First-principles data

ordered Mg₀.₅Zn₀.₅Be₂N₂ (P2/m) | r2SCANh | calculated min. direct gap: 5.18 eV | mass density: 3.99 g/cm³ | decomposition energy ΔE_d (compound minus competing phases): 39 meV per atom
In₃BiTe₆ (P1̄) | r2SCAN+rVV10 | calculated min. direct gap: 0.98 eV
GaS₂ (Ima2) | r2SCAN+rVV10 | calculated min. direct gap: 2.07 eV
calcite-type scandium orthoborate | HSE | calculated min. direct gap: 6.30 eV
AlIn₂AsP₂ (P6₃mc) | r2SCAN+rVV10 | calculated min. direct gap: 1.48 eV
Tl₃In₂O₁₀H₅ (Pmn2₁) | HSE | calculated min. direct gap: 1.85 eV | bandgap calculated with spin–orbit coupling (SOC): 1.82 eV
MgYLaO₄ (Pbcm) | r²SCAN | calculated min. direct gap: 3.93 eV
RuFeLaSrO₆ (P2₁) | HSE | calculated min. direct gap: 1.28 eV
ordered BaTe₀.₅Se₀.₅ (R3̄m) | HSE | calculated min. direct gap: 2.75 eV
colquiriite lithium calcium aluminium fluoride | HSE | calculated min. direct gap: 10.36 eV [experiment: band gap = 12.65 eV (single crystal, synchrotron VUV reflection and luminescence excitation spectra)]
BiY₂SrSe₆ (Pc) | r²SCAN | calculated min. direct gap: 2.03 eV
MgSb₂Te₄ (P3̄m1) | HSE | calculated min. direct gap: 0.98 eV